DFT results

Task: estimate the DFT-HSE06 result for Li2PbSnS4 (I-42m, No. 121).
Answer: computed least direct gap 2.94 eV

Q: What does r2SCAN+D4 give for GaAlCl4 (Pnna)?
A: The formation energy is -1.52 eV/atom.

Task: estimate the a fit to the RPA's screening (on r2SCAN's bands) result for Li4MgP2 (R3m, No. 160).
Answer: inverse range of the screening 1.17 Å⁻¹

Task: estimate the phonons alone in r2SCAN, at 300 K result for RhPdBe2 (P4/mmm, No. 123).
Answer: mean free path of electrons at 300 K in r2SCAN 25.8 nm

Task: estimate the r2SCAN+rVV10 result for ordered Rb0.5Li0.5Cl (Cmcm, No. 63).
Answer: net magnetic moment 0.00 μB/atom

Task: estimate the DFT-PBEsol result for HfTc2Sb (Fm-3m, No. 225).
Answer: logarithmic mean energy of the phonons that couple 17.8 meV and product of λ and the phonons' mean square energy 68 meV²

Task: estimate the r2SCAN+rVV10 result for La2Au2Cd (P4/mbm, No. 127).
Answer: highest plasma frequency of any direction 4.06 eV and difference between the highest and the lowest plasma frequency 0.27 eV

Task: estimate the Boltzmann equation in PET-MAD, on a structure that the potential relaxed and DFT didn't result for KLaSe2 (P6_3/mmc, No. 194) (temperature: 300).
Answer: share of the lattice thermal conductivity that is tunnelling between modes at 300 K by the Boltzmann equation in a learned potential 2 %, share of the heat-carrying phonons' scattering that is by four-phonon collisions at 300 K by the Boltzmann equation in a learned potential 13 % and free path beyond which half of the heat is carried at 300 K by the Boltzmann equation in a learned potential 22.3 nm

Q: What does r2SCAN+rVV10 give for HfSeS (F-43m)?
A: The density-of-states mass of the electrons is 0.497 mₑ, the electron mass in the lightest direction is 0.33 mₑ, the electron mass in the heaviest direction is 0.332 mₑ, the electrons' distance to the next band at their edge is 0.00 eV, the density-of-states mass of the holes is 1.434 mₑ and the hole mass in the lightest direction is 0.71 mₑ.

Task: estimate the DFT-r2SCAN result for TlBa2TaO6 (Fm-3m, No. 225).
Answer: density-of-states mass of the electrons 0.74 mₑ, electron mass in the lightest direction 0.36 mₑ, electron mass in the heaviest direction 0.36 mₑ, electrons' distance to the next band at their edge 1.89 eV, density-of-states mass of the holes 8.88 mₑ and hole mass in the lightest direction 0.77 mₑ

Task: estimate the DFT-HSE06 result for HfNbHS4 (P6_3/mmc, No. 194).
Answer: computed least direct gap 2.11 eV

Task: estimate the r2SCAN+U result for CdNiF6 (P312, No. 149).
Answer: net magnetic moment 0.00 μB/atom

Task: estimate the PBE0 result for Nb2ReOs (Fm-3m, No. 225).
Answer: computed band gap 0.00 eV

Q: What does r2SCAN+rVV10 give for SbCl3 (P6_3/mmc, No. 194)?
A: The formation energy is -0.91 eV/atom.
Experiment gives SbCl3 (orthorhombic, Pnma) a formation enthalpy of -382.2 kJ/mol (298 K).

Q: What does r2SCAN+rVV10 give for Sr2GaNbO6 (R-3, No. 148)?
A: The density is 5.92 g/cm³, the energy above competing phases is -46 meV/atom and the cohesive energy is 6.13 eV/atom.

Q: What does DFT-r2SCAN give for AlB2-type MnB2?
A: The volume is 7.9 Å³/atom.
Measurements on it find a volume of 7.93 Å³/atom (diffraction).

Q: What does DFT-HSE06 give for NaSbSe2 (Fd-3m, No. 227)?
A: The computed least direct gap is 1.68 eV.
In experiments on NaSbSe2 (Fm-3m), the band gap is 1.3 eV (298 K, approximate).

Q: What does DFT-r2SCAN give for Lu2Mg3Pd5 (R-3m, No. 166)?
A: The volume is 17.7 Å³/atom.

Task: estimate the r2SCAN+rVV10 result for TlNbO3 (P4mm, No. 99).
Answer: computed band gap 1.47 eV

Task: estimate the strained cells' levels (r2SCAN, without spin-orbit coupling) result for SrAlGeH (P3m1, No. 156) (temperature: 300, bands: hse06, carriers: holes, doping: 19).
Answer: holes' deformation potential 2.5 eV

Q: What does r2SCAN+rVV10 give for Sc2Ta4O2Se11 (P-1, No. 2)?
A: The formation energy is -1.43 eV/atom.

Q: What does optB86b-vdW give for SrHCl (P4/nmm)?
A: The net magnetic moment is 0.00 μB/atom.

Task: estimate the r2SCAN with independent particles and HSE06's gap, at long wavelengths result for Ca3SbH(BH4)2 (P2_1, No. 4) (gap: HSE06, wavelength: 589, thickness: 500).
Answer: long-wave refractive index by independent particles 2.15 and long-wave birefringence by independent particles 0.025

Q: What does DFT-r2SCAN give for LiSmHoAl (F-43m, No. 216)?
A: The density is 5.86 g/cm³, the energy above competing phases is 6 meV/atom and the states at Fermi level is 0.69 per eV per atom.